First-principles data

WC run on Au4Ta (space group I4/m, No. 87) finished: electronic density of states near the Fermi level (within about 0.4 eV) = 0.660 states/eV per atom
LDA run on inverse Heusler Mn2RuSn, -1.5% biaxial strain in the (111) plane, other dimensions held finished: electronic density of states near the Fermi level (within about 0.2 eV) = 1.888 states/eV per atom, mean Fermi velocity ⟨v_F⟩ = 1.263 10⁵ m/s, spin polarisation near the Fermi level = -7.78 %, maximum local spin moment = 2.845 μ_B
r2SCAN run on MgTa2O6 (magnesium tantalate) (space group P42/mnm, No. 136), +1.6% uniaxial strain along [110], other dimensions held (remark: without LO-TO splitting) finished: maximum zone-center phonon frequency (no LO-TO splitting) = 878 cm-1
SCAN+rVV10 run on CCl4 (space group I-42m) finished: atomic volume = 24.3 A^3/atom
WC run on ordered Mg0.5Zn0.5O (space group Cmmm, No. 65), +1% biaxial strain in the (001) plane finished: strain energy E_s = 0.998 meV/atom, average in-plane stress (σ_xx + σ_yy)/2 (tensile > 0) = 1.236 GPa
WC run on Ni2SnTa2 (space group Cmmm, No. 65) finished: calculated band gap E_g = 0.00 eV
PBEsol run on InAlN2 (space group P3m1), +1% uniaxial strain along [0001] finished: atomic volume = 13.0 A^3/atom
LDA run on CsS2Sc (space group P63/mmc, No. 194) (remark: without LO-TO splitting) finished: maximum zone-center phonon frequency (no LO-TO splitting) = 370 cm-1
PBEsol run on Cs2NaLiZn2O4 (space group Cm) finished: minimum optical phonon frequency ω_min at the Γ point (imaginary modes negative) = 33.40 cm-1, ⟨ε_∞⟩ = 3.948, directionally averaged long-wavelength refractive index = 1.987
revTPSS run on BrF2Rb (space group P63/mmc, No. 194), +2% biaxial strain in the (0001) plane finished: atomic volume = 28.7 A^3/atom
GFN1-xTB (tight binding) run on Ge3SiC4 (space group Pm) (remark: doubtful: it relaxed to a cell whose proportions differ from the given one's by over 8%) finished: electronic density of states near the Fermi level (within about 0.2 eV) = 0.227 states/eV per atom
PBEsol+SOC run on Ge2TaTiV2 (space group P4mm, No. 99) finished: electronic density of states near the Fermi level (within about 0.2 eV) = 0.485 states/eV per atom
LDA run on Hf2Zr2C (space group P-3m1) finished: electronic density of states near the Fermi level (within about 0.2 eV) = 0.639 states/eV per atom
PBEsol run on BaHfS4Sr (space group P21/m, No. 11) finished: atomic volume = 27.8 A^3/atom
MACE-MPA-0+D3(BJ) (machine-learned potential) run on beta-gallium(II) sulfide, -2.25% uniaxial strain along [0001] finished: atomic volume = 21.0 A^3/atom [expt.: unstrained GaS (P63/mmc): volume 21.57 Å³/atom (diffraction)]
r2SCAN run on Ag6BiSb (space group Pmm2, No. 25) finished: average bond length from Bi to its 12 closest atoms = 3.089 Å